Simulation summary

formula & space group & system & theory & remark & result & expt. \\
\hline
TiPt2CoGe2 & P-6m2 & - & MS1 & - & density of states within about 0.2 eV of the Fermi energy 0.546 states/eV per atom; spin polarisation of the electronic states near the Fermi level 5.58 %; maximum spin magnetic moment on a single atom 1.605 Bohr magnetons & - \\
Sr4Sb2S & I4/mmm & - & DFT-LDA & - & average volume per atom 34.4 A^3/atom & - \\
Ti$_{3}$Ag$_{3}$Au & #65 & - & DFT (PBEsol) & - & a-axis lattice constant 4.686 Å; lattice parameter b 20.90 Å; length of lattice vector c 4.687 Å; crystal density 9.609 g/cc; average distance from each atom to its closest neighbor 2.748 Å; min. Au–1NN distance 2.734 Å & - \\
Ga$_{4}$BP$_{4}$Sb & #160 & - & DFT (PBEsol) & - & formation energy -0.09 eV/atom & - \\
InGaSe$_{3}$ & #160 & - & rev-vdW-DF2 & - & formation energy -0.44 eV/atom & - \\
rock-salt yttrium nitride & #225 & +1.5% uniaxial strain along [001] & DD-RSH-CAM & - & calculated direct band gap 1.551 eV & unstrained YN (Fm-3m): smallest direct gap = 1.45 eV (powder, optical absorption edge) \\
K$_{2}$HfTaO$_{6}$ & #123 & P4/mmm order with 33% unlike pairs & DFT (r2SCAN) & - & average volume per atom 13.5 A^3/atom & - \\
Ga$_{4}$TiO$_{8}$ & #12 & at 6 GPa & GFN1-xTB (tight binding) & - & average volume per atom 10.8 A^3/atom & - \\
Y2STeH2 & P-3m1 & - & SevenNet-l3i5 (machine-learned potential) & - & modulus of rigidity (Hill average) 45.79 GPa; aggregate Young's modulus Y (VRH) 116.6 GPa; stiffness matrix element C11 159.6 GPa; stiffness matrix element C12 63.86 GPa; stiffness matrix element C13 51.17 GPa; stiffness matrix element C33 126.9 GPa & - \\
InSbSe$_{4}$ & #2 & - & HISS & - & density of states within about 0.4 eV of the Fermi energy 0.268 states/eV per atom & - \\
MgCrRh$_{2}$ & #123 & - & hybrid DFT (HSE06) & - & bulk modulus 142 GPa & - \\
MgSiO3 post-perovskite & Cmcm & at 4.5 GPa & DFT (r2SCAN) & - & median optical excitation energy 14.68 eV & - \\
lithium bifluoride (LiHF$_{2}$) & #166 & - & N12 & - & calculated direct band gap 9.096 eV & - \\
SnPTe$_{3}$ & #11 & - & DFT (PBEsol) & - & formation energy -0.03 eV/atom & - \\
ZrMo2O8 & C2/m & -0.8% uniaxial strain along [001] & TASK & - & calculated direct band gap 3.896 eV & - \\
NbVBr$_{6}$ & #162 & on the lattice of NbVI6 & rev-vdW-DF2 & - & maximum spin magnetic moment on a single atom 2.152 Bohr magnetons & - \\
In$_{4}$SnSb$_{2}$Se & #121 & - & vdW-DF-C09 & - & modulus of rigidity (Hill average) 16.90 GPa; aggregate Young's modulus Y (VRH) 44.39 GPa; stiffness matrix element C11 54.00 GPa; stiffness matrix element C12 33.33 GPa; stiffness matrix element C13 31.88 GPa; stiffness matrix element C33 54.86 GPa & - \\
Co$_{5}$Ge & #164 & - & DFT (r2SCAN) & - & density of states within about 0.2 eV of the Fermi energy 0.892 states/eV per atom; spin polarisation of the electronic states near the Fermi level -66.55 %; maximum spin magnetic moment on a single atom 2.074 Bohr magnetons & - \\
Sc$_{6}$Sn$_{2}$As & #189 & - & hybrid DFT (HSE06) & - & formation energy -0.79 eV/atom & - \\
C$_{6}$H$_{14}$N$_{4}$O$_{4}$S$_{2}$ & #2 & at 1 GPa & GW (G0W0@HSE06) & - & calculated direct band gap 5.926 eV & - \\
CdCr2VO6 & R3 & - & DFT (r2SCAN) & - & lowest ω$_{opt}$(Γ) (< 0 if imaginary) -1091 cm-1 & - \\
MgHg$_{3}$Te$_{4}$ & #115 & - & hybrid DFT (HSE06) & - & CBM effective mass 0.05 mₑ & - \\
VAg$_{4}$ & #12 & - & DFT (PBEsol) & - & formation energy 0.24 eV/atom & - \\
LaPt2Zn2 & I4/mmm & - & hybrid DFT (HSE06) & - & calculated bandgap 0.00 eV & - \\
Ga$_{6}$AsP$_{5}$ & #21 & +1.6% uniaxial strain along [010], other dimensions held & hybrid DFT (HSE06) & - & calculated direct band gap 2.181 eV & - \\
Mg$_{2}$Pd & #225 & - & DFT (r2SCAN) & - & crystal density 4.193 g/cc; average distance from each atom to its closest neighbor 2.712 Å; a-axis lattice constant 6.262 Å; mean bond length between the Pd site and its 8 nearest neighbours 2.712 Å & - \\
HfTiV$_{2}$Ge$_{2}$ & #65 & - & optPBE-vdW & - & density of states within about 0.4 eV of the Fermi energy 0.655 states/eV per atom & - \\
Ru$_{2}$CoNiAl$_{4}$ & #71 & - & vdW-DF2 & - & average volume per atom 13.4 A^3/atom & - \\
NbPt & Pmma & +3.6% shear strain between [010] and [001] & DFT (r2SCAN) & - & average distance from each atom to its closest neighbor 2.774 Å; min. Pt–1NN distance 2.774 Å; maximum first-shell Pt–neighbour separation r$_{max}$ 2.965 Å & - \\
BaRu2Ge2 & Fddd & +1.5% biaxial strain in the (010) plane & DFT (r2SCAN) & - & density of states within about 0.2 eV of the Fermi energy 0.269 states/eV per atom; strain energy 5.046 meV/atom; ⟨σ$_{∥}$⟩ (tension positive) 2.517 GPa & - \\
TiFe$_{2}$Zn & #123 & - & DFT (r2SCAN) & doubtful & magnetic moment 0.77 μB/atom & - \\
CrPtF6 & P-1 & spins alternating (010) planes & DFT (PBEsol) & - & crystal density 6.085 g/cc; average distance from each atom to its closest neighbor 1.893 Å & - \\